{"compound": "Y2GeSiO7", "space_group": "#8", "method": "LDA", "calculated band gap E_g [eV]": 4.40}
{"compound": "NbKS3", "space_group": "#160", "method": "PBE", "calculated band gap E_g [eV]": 0.50}
{"compound": "WTiGe", "space_group": "#189", "system": "-0.5% (11-20) biaxial strain", "method": "PBEsol", "calculated band gap E_g [eV]": 0.00}
{"compound": "argutite (germanium dioxide)", "system": "-3% (001) biaxial strain", "experiment": "unstrained GeO2 (rutile, P42/mnm): band gap = 4.68 eV", "method": "r²SCAN", "calculated band gap E_g [eV]": 2.78}
{"compound": "NbSn2", "space_group": "Fddd", "system": "-1.2% uniaxial strain along [001]", "experiment": "unstrained NbSn2 (Fddd): band gap = 0 eV (a metal, no gap)", "method": "vdW-DF2", "calculated band gap E_g [eV]": 0.00}
{"compound": "orthorhombic tridymite (silica)", "space_group": "#20", "experiment": "SiO2 (hexagonal, P3121): band gap = 8.9 eV (direct)", "method": "PBE0@PBE", "calculated band gap E_g [eV]": 8.03}
{"compound": "SnTiPb2O6", "space_group": "#38", "method": "HSEsol", "calculated band gap E_g [eV]": 3.40}
{"compound": "Ga2InAsSb2", "space_group": "#156", "system": "[0001], [1-100] shear strain component = +2.25%", "method": "LAK", "calculated band gap E_g [eV]": 0.00}